Computed values

H6CdI2C2N2O2 [P-1], neutral I vacancy, 30-atom cell
functional: rev-vdW-DF2
calculated widest gap near the Fermi level: 1.351 eV
calculated gap between filled and empty levels: 0.076 eV

PdSe₆Cl₂ [P2₁/c, monoclinic], neutral Pd vacancy, supercell of 36 atoms
functional: HSE06 hybrid DFT
calculated widest gap near the Fermi level: 1.647 eV
calculated gap between filled and empty levels: 0.000 eV

reidite (ZrSiO₄), substitutional Cr on the Si site, 1 out of 8
functional: HSE06 hybrid DFT
calculated widest gap near the Fermi level: 3.546 eV
calculated gap between filled and empty levels: 3.546 eV
net spin moment of the cell: 2 μB
largest spin moment on one atom: 1.645 μB
lab value: undoped ZrSiO4 (I41/amd): band gap = 7.1 eV (estimate from synchrotron-excited luminescence spectra)

MgPbSnS₃ [P3m1, trigonal], substitutional Ge on the Sn site, 1 out of 4
functional: HSE06 hybrid DFT
calculated widest gap near the Fermi level: 0.703 eV
calculated gap between filled and empty levels: 0.703 eV

Ga₇N₂P₄As [Cm, monoclinic], substitutional Sb on the P site (site 1 of 4), 1 out of 12
functional: Hartree-Fock
calculated widest gap near the Fermi level: 5.035 eV
calculated gap between filled and empty levels: 5.035 eV

Ba₂CaSeO₆ [Fm3̄m, cubic]
functional: r2SCAN meta-GGA
calculated widest gap near the Fermi level: 3.069 eV
calculated gap between filled and empty levels: 3.069 eV

ordered Sn₀.₃Ge₀.₁Si₀.₆ [R3m, rhombohedral]
functional: HSE06 hybrid DFT
calculated widest gap near the Fermi level: 0.429 eV
calculated gap between filled and empty levels: 0.429 eV

Cs₅CuO₂Te [P4/mmm, tetragonal], substitutional Hg on the Cu site, 1 out of 4
functional: PBE0
calculated widest gap near the Fermi level: 1.462 eV
net spin moment of the cell: 1 μB
largest spin moment on one atom: 0.038 μB

Hf₂Sn₂PtSe₁₀, nanosheet
functional: HSE06 hybrid DFT
calculated widest gap near the Fermi level: 1.554 eV
calculated gap between filled and empty levels: 1.554 eV

CaV₂O₆ [C2/m, monoclinic]
functional: revM06
calculated widest gap near the Fermi level: 6.708 eV
calculated gap between filled and empty levels: 6.708 eV

B-V₂O₅ [C2/c, monoclinic], substitutional Pt on the vanadium site, 1 out of 8
functional: HSE06 hybrid DFT
calculated widest gap near the Fermi level: 1.747 eV
calculated gap between filled and empty levels: 1.747 eV
net spin moment of the cell: 1 μB
largest spin moment on one atom: 0.679 μB
lab value: undoped V2O5 (Pmmn): band gap = 2.1 eV

K₃NbSeTe₃ [R3m, rhombohedral], neutral K vacancy, supercell of 32 atoms
functional: HSE06 hybrid DFT
calculated widest gap near the Fermi level: 1.700 eV
calculated gap between filled and empty levels: 0.000 eV

ordered GeS₀.₁₂₅Se₀.₈₇₅ [Pm, monoclinic], substitutional As on the Se site (site 3 of 5), 1 out of 14
functional: DFT-LDA
calculated widest gap near the Fermi level: 0.329 eV
calculated gap between filled and empty levels: 0.000 eV

PtBr₂I₂ [C2/m, monoclinic], substitutional Ga on the Pt site, 1 out of 5
functional: rVV10
calculated widest gap near the Fermi level: 0.449 eV
calculated gap between filled and empty levels: 0.000 eV

Bi5SbS3Te6, sheet
functional: WC
calculated widest gap near the Fermi level: 0.624 eV
calculated gap between filled and empty levels: 0.624 eV

CuInHf₂O₆ [R3, rhombohedral], neutral antisite In on the Hf sublattice (site 1 of 2), supercell of 40 atoms
functional: HSE06+D3(BJ)
calculated widest gap near the Fermi level: 2.131 eV
calculated gap between filled and empty levels: 0.099 eV
largest spin moment on one atom: 0.283 μB